Simulation summary

- tetragonal Be1 H4 Mg1 [I4$_1$/amd]: r2SCAN mean atomic volume 8.2 Å3/atom
- orthorhombic Si4 Ti5 [Pnma]: r2SCAN mean atomic volume 15.1 Å3/atom
- monoclinic Li3 S6 Sb1 Tb2 [C2/m]: r2SCAN mean atomic volume 20.6 Å3/atom
- hexagonal Ga1 N3 Sc4 [P6$_3$/mmc]: r2SCAN mean atomic volume 13.5 Å3/atom
- monoclinic Ag1 Au1 Bi2 Ca2 [Pm]: r²SCAN+rVV10 mean atomic volume 27.1 Å3/atom
- cubic K4 O12 Pa1 U3 [Im-3m]: r²SCAN+U mean atomic volume 16.1 Å3/atom
- Ba3Fe2TiO9 [P-3m1]: r²SCAN+U mean atomic volume 12.6 Å3/atom
- tetragonal In1 P1 Sr4 [P4/mmm]: r2SCAN mean atomic volume 38.2 Å3/atom
- Sc2Fe3Sn [P63/mmc]: r2SCAN mean atomic volume 16.5 Å3/atom
- tetragonal Ge1 Hf1 Ta1 [I4/mmm]: r2SCAN mean atomic volume 18.2 Å3/atom
- orthorhombic Sr1 Zn4 [Cmcm]: r2SCAN mean atomic volume 20.0 Å3/atom
- orthorhombic Ca1 Cu3 Zn2 [Cmcm]: r2SCAN mean atomic volume 16.4 Å3/atom
- monoclinic Ba1 Br5 Cu1 [C2/c]: r²SCAN+rVV10 mean atomic volume 28.6 Å3/atom
- monoclinic B2 H4 O4 [P2$_1$/c]: r²SCAN+rVV10 mean atomic volume 8.4 Å3/atom; vs experimental value: volume 8.98 Å³/atom (273 K, diffraction)
- C7H4N4O3Zn [P21/c]: r²SCAN+rVV10 mean atomic volume 9.8 Å3/atom
- orthorhombic Ba1 S3 V1 [Pnma]: r2SCAN mean atomic volume 23.7 Å3/atom; vs experimental value: Ba1 S3 V1 (P63/mmc): volume 22.06 Å³/atom (diffraction)